r2SCAN+rVV10 predicts that BaSrSiSe4 (space group P21/m) has a G of 16.1 GPa, a Young's modulus (Y) of 41.9 GPa, a Poisson's ratio ν of 0.30, a calculated density of 4.67 g/cm^3, a bulk modulus of elasticity of 34.5 GPa and a universal elastic anisotropy index of 2.5.
DFT-r2SCAN predicts that Ta2Zn3Al3 (space group Pmmm) has a G of 91.1 GPa, a Young's modulus (Y) of 225 GPa, a Poisson's ratio ν of 0.24, a calculated density of 8.80 g/cm^3, a bulk modulus of elasticity of 143 GPa and a universal elastic anisotropy index of 0.05.
DFT-r2SCAN gives Na2InF5 (sodium indium fluoride) (space group Cmcm, #63) a G of 13.8 GPa, a Young's modulus (Y) of 37.3 GPa, a Poisson's ratio ν of 0.35, a calculated density of 3.30 g/cm^3, a bulk modulus of elasticity of 39.1 GPa and a universal elastic anisotropy index of 3.4.
DFT-r2SCAN predicts that ZrIrGa2 (space group Cmcm) has a G of 64.9 GPa, a Young's modulus (Y) of 172 GPa, a Poisson's ratio ν of 0.32, a calculated density of 10.6 g/cm^3, a bulk modulus of elasticity of 159 GPa and a universal elastic anisotropy index of 0.95.
DFT-r2SCAN predicts that CaTiPd6 intermetallic (space group P4/mmm, #123) has a G of 50.6 GPa, a Young's modulus (Y) of 135 GPa, a Poisson's ratio ν of 0.34, a calculated density of 9.47 g/cm^3, a bulk modulus of elasticity of 138 GPa and a universal elastic anisotropy index of 1.1.
DFT-r2SCAN predicts that Hf2Mn3Ni intermetallic (space group R-3m, #166) has a G of 92.4 GPa, a Young's modulus (Y) of 218 GPa, a Poisson's ratio ν of 0.18, a calculated density of 10.4 g/cm^3, a bulk modulus of elasticity of 113 GPa and a universal elastic anisotropy index of 0.11.
DFT-r2SCAN gives Sc5ZrIr4 (space group P4/mmm) a G of 61.5 GPa, a Young's modulus (Y) of 159 GPa, a Poisson's ratio ν of 0.30, a calculated density of 10 g/cm^3, a bulk modulus of elasticity of 128 GPa and a universal elastic anisotropy index of 0.41.
r2SCAN+rVV10 gives Ba2AgAs (barium silver arsenide) (space group R-3m, #166) a G of 12.7 GPa, a Young's modulus (Y) of 32.3 GPa, a Poisson's ratio ν of 0.27, a calculated density of 4.87 g/cm^3, a bulk modulus of elasticity of 22.9 GPa and a universal elastic anisotropy index of 1.7.
DFT-r2SCAN predicts that SrCoPdAs2 (strontium cobalt palladium arsenide) (space group I-4m2, #119) has a G of 33.4 GPa, a Young's modulus (Y) of 86.0 GPa, a Poisson's ratio ν of 0.29, a calculated density of 6.81 g/cm^3, a bulk modulus of elasticity of 64.2 GPa and a universal elastic anisotropy index of 1.1.
DFT-r2SCAN gives LaScRh2Ga2 intermetallic (space group P-3m1, #164) a G of 37.1 GPa, a Young's modulus (Y) of 99.1 GPa, a Poisson's ratio ν of 0.33, a calculated density of 7.43 g/cm^3, a bulk modulus of elasticity of 97.4 GPa and a universal elastic anisotropy index of 1.3.
DFT-r2SCAN predicts that La5Al9 intermetallic (space group R-3m, #166) has a G of 41.2 GPa, a Young's modulus (Y) of 102 GPa, a Poisson's ratio ν of 0.24, a calculated density of 4.71 g/cm^3, a bulk modulus of elasticity of 64.8 GPa and a universal elastic anisotropy index of 0.05.
r2SCAN+U gives spinel MgMn2O4 (space group I41/amd, #141) a G of 61.4 GPa, a Young's modulus (Y) of 161 GPa, a Poisson's ratio ν of 0.31, a calculated density of 4.30 g/cm^3, a bulk modulus of elasticity of 141 GPa and a universal elastic anisotropy index of 1.1. Experiment gives MgMn2O4 (tetragonal spinel, I41/amd) a bulk modulus of 156 GPa (high-pressure synchrotron powder XRD).